r2SCAN predicts that Zr<sub>2</sub>Nb<sub>2</sub>AlGa (space group P4mm) has an atomic volume of 19.2 A^3/atom. Measurements on KGdTe4 (P4/nbm) find a volume of 33.85 Å³/atom (diffraction). PET-OMat-S (machine-learned potential) gives KGdTe<sub>4</sub> (space group P4/nbm) an atomic volume of 35.5 A^3/atom. vdW-DF gives CoCuSn2 (space group P-3m1) an atomic volume of 19.4 A^3/atom. PBEsol+U gives CuFeBr<sub>2</sub>I<sub>2</sub> (space group P1) a maximum spin magnetic moment on a single atom of 3.973 Bohr magnetons. r2SCAN+rVV10 predicts that CuAgSi<sub>4</sub>N<sub>6</sub> (space group P-6m2) has an atomic volume of 10.7 A^3/atom. r2SCAN+rVV10 predicts that Zr<sub>4</sub>TiMg<sub>5</sub> (space group P4/mmm) (biaxially strained by +2% in the (001) plane) has a density of states N(E) averaged over approximately E<sub>F</sub> ± 0.2 eV of 0.623 states/eV per atom. r2SCAN+SOC predicts that Ru<sub>4</sub>CuGa<sub>5</sub> (space group P4/mmm) has a formation energy from the elements of -0.29 eV atom⁻¹. r2SCAN gives Mg<sub>5</sub>Lu (space group P4/mmm) a reflectivity at 589 nm of 76.78 %, a refractive index at 589 nm of 1.974, a k (589 nm) of 5.016, a refractive index at 193 nm of 0.342 and a k (193 nm) of 1.454.